Cs2Sr2PAs [P4mm] | DFT-HSE06 | computed smallest direct gap: 1.921 eV | shear modulus (Hill average): 8.78 GPa | Young's modulus (Hill average): 22.90 GPa | elastic constant C11: 39.28 GPa | elastic constant C12: 5.79 GPa | elastic constant C13: 13.15 GPa
Si2S3 [R-3] | DFT-HSE06 | computed smallest direct gap: 1.523 eV
lithium trisilicate [Pbcm], +0.8% strain applied along the [100] axis | DD-r2SCANH | computed smallest direct gap: 9.884 eV
Ba3CaAg4Se2Te2F4 [I4mm], +0.8% biaxial strain in the (001) plane | DFT-r2SCAN | computed smallest direct gap: 1.502 eV
magnesium boronitride [P4/mmm], (100)-plane biaxial strain: -0.75% | M11 | computed smallest direct gap: 6.362 eV
Zn2K2STeSe [Cm], keeping the K2Cd2STeSe lattice | DFT-r2SCAN | computed smallest direct gap: 1.962 eV
gamma-YPS [P21/c] | DD-r2SCANH | computed smallest direct gap: 8.338 eV
ε-molybdic anhydride, (001)-plane biaxial strain: -1% | DFT-HSE06 | computed smallest direct gap: 3.974 eV | median energy of the optical transitions: 7.111 eV [measured: MoO3 (orthorhombic alpha-MoO3, Pnma): smallest direct gap 3.2 eV (nanostructure, diffuse reflectance spectroscopy)]
Zn4Hg2SeTe5 [P3m1] | DFT-HSE06 | computed smallest direct gap: 0.584 eV
As2SnTeSe4 [P1], on the lattice of Sb2SnTeSe4 | GW (G₀W₀@HSE06) | computed smallest direct gap: 2.131 eV
Ti2N2O [C2/m] | DFT-HSE06 | computed smallest direct gap: 2.477 eV
PtSnO4 [Cmmm], (100)-plane biaxial strain: -1.5% | HSEsol | computed smallest direct gap: 1.638 eV | energy relative to the unstrained cell: 10.77 meV/atom | mean in-plane stress, positive in tension: -10.71 GPa
reidite (zirconium(IV) silicate) | DD-r2SCANH | computed smallest direct gap: 6.986 eV | median energy of the optical transitions: 12.29 eV
AuYSTe [R-3m] | HSE06+D3(BJ) | computed smallest direct gap: 0.615 eV
Al6AsN5 [Cm] | HSE06@PBE | computed smallest direct gap: 2.169 eV
germanium-III, (100)-plane biaxial strain: +3% | DFT-HSE06 | computed smallest direct gap: 0.744 eV | median energy of the optical transitions: 2.760 eV | energy relative to the unstrained cell: 15.47 meV/atom | mean in-plane stress, positive in tension: 3.981 GPa
HfZr2TiO8 [C222], +3% biaxial strain in the (010) plane | DFT-HSE06 | computed smallest direct gap: 4.202 eV
body-centered cubic trisilver phosphate, (001)-plane biaxial strain: +2.25% | DFT-HSE06 | computed smallest direct gap: 1.872 eV | median energy of the optical transitions: 10.50 eV | energy relative to the unstrained cell: 3.594 meV/atom | mean in-plane stress, positive in tension: 1.962 GPa
CdBe7S5Se3 [P3m1] | DD-r2SCANH | computed smallest direct gap: 3.428 eV | median energy of the optical transitions: 8.489 eV
OsBaGeO6 [P312], sheared by +1.2% between the [1-100] and [11-20] axes | DFT-HSE06 | computed smallest direct gap: 1.574 eV | energy relative to the unstrained cell: 0.396 meV/atom | shear stress: 0.726 GPa
Mg2Hg2SSe3 [R3m] | DFT-HSE06 | computed smallest direct gap: 0.941 eV
C6H9BrN2Se2 [C2/c] | r2SCAN+D3(BJ) (remark: doubtful: the cell isn't fully relaxed) | computed smallest direct gap: 2.537 eV
C4H5N3O2 [P1] | HSE06+D3(BJ) | computed smallest direct gap: 3.512 eV
CdSnSe2 [P3m1] | DFT-r2SCAN | computed smallest direct gap: 0.892 eV
Bi2Sc2Sb2Se9 [Cm] | HSE06+D3(BJ) | computed smallest direct gap: 1.437 eV
carbon diselenide [P42/mnm], at 1 gigapascals | HLE17 | computed smallest direct gap: 2.377 eV
MgBaPH [P4/nmm] | DFT-r2SCAN | computed smallest direct gap: 1.975 eV
C10H8Br2Fe [P21], at 1 gigapascals | HSE06+D3(BJ) | computed smallest direct gap: 4.897 eV
Hf2SnGeO8 [Cmmm] | evGW0@PBEsol | computed smallest direct gap: 3.944 eV
CH4P2Se [P21212], at 0.5 gigapascals | r2SCAN+D4 | computed smallest direct gap: 1.332 eV
Be3SeTe2 [Cc] | HSE03 | computed smallest direct gap: 2.909 eV
Ge4Zn2O4Br3Cl [P1], at 4 gigapascals | GW (G₀W₀@HSE06) | computed smallest direct gap: 3.583 eV